First-principles data

Crystal; Symmetry; System; Functional; Remark; Result; experiment
In3Ga2Al2As7; R3m; +1% equibiaxial strain in (0001); PBEsol; -; "strain energy E_s 1.969 meV per atom; mean in-plane stress σ_∥ (positive = tensile) 1.286 GPa"; -
Ga2Se2Te; R-3m; -; LDA; -; "D(E) averaged from about 0.2 eV below to about 0.2 eV above E_F 0.320 states/eV per atom; shear modulus (VRH average) 18.29 GPa; VRH Young's modulus 48.05 GPa; elastic modulus C11 113.8 GPa; elastic modulus C12 46.39 GPa; elastic modulus C13 26.68 GPa"; -
Ag3Ni; Pm-3m; -; rSCAN; -; mean magnitude of the group velocity on the Fermi surface 5.487 10⁵ m/s; -
ordered Hg0.5Zn0.5Te; R3m; +1.2% equibiaxial strain in (0001); PBEsol; -; "unit-cell parameter a 4.501 angstrom; cell length c 21.66 angstrom; mass per unit volume 6.833 g/cm3; average distance from each atom to its closest neighbor 2.690 angstrom; minimum distance from Te to its nearest neighbors 2.629 angstrom; longest Te–neighbour distance in the first coordination sphere 2.805 angstrom"; -
NiAg2Cu4; I4mm; at 16 GPa; PBEsol; -; volume 11.7 Å³ per atom; -
Mn4Ga3Al; Pmmm; on the lattice of Ti4Ga3Al; rev-vdW-DF2; -; magnetic moment per atom 1.36 μB per atom; -
CdSiSeTe2; R3m; -2.4% equibiaxial strain in (0001); rVV10; -; perpendicular strain ε_⊥ along the (0001) normal 2.021 %; -
Co2C; Pnnm; -; PET-MAD-S 1.6 (machine-learned potential); -; volume 8.9 Å³ per atom; volume = 9.38 Å³/atom (diffraction)
Ni4N; P-43m; -; PBE; doubtful: it includes the strain energy of another functional's geometry; formation energy per atom 0.23 eV atom⁻¹; -
WSSe; -; sheet, +0.8% biaxial strain in its plane; PBEsol; doubtful; E_vac − E_CBM 3.61 eV; -
ordered In2S2.5Se0.5; C2; +2.4% (010) biaxial strain, out-of-plane dimension fixed; SevenNet-0+D3(BJ) (machine-learned potential); -; "strain energy E_s 11.19 meV per atom; mean in-plane stress σ_∥ (positive = tensile) 3.099 GPa"; -
cubic perovskite PbTiO3; -; relaxed from Pmmm; GW (G0W0@PBEsol); -; theoretical smallest direct gap 3.106 eV; -
ordered AlSb0.5As0.5; Ima2; -; PET-OMAD-S+D3(BJ) (machine-learned potential); -; "shear modulus (VRH average) 31.61 GPa; VRH Young's modulus 80.97 GPa; Γ-point frequency of the computational cell's topmost phonon branch 371.1 1/cm; configurational energy (P-4m2 ordering taken as zero) 4.234 meV per atom"; -
WHfS2Se2; P3m1; using the WMoS2Se2 cell parameters; PBE+D3(BJ); -; theoretical band gap 0.00 eV; -
Mg; Im-3m; -; PET-OMat-S (machine-learned potential); -; "elastic modulus C11 32.50 GPa; elastic modulus C12 35.84 GPa; elastic modulus C44 31.01 GPa"; -
Ti2MnFe; P4/mmm; -; LDA (VWN); -; theoretical band gap 0.00 eV; -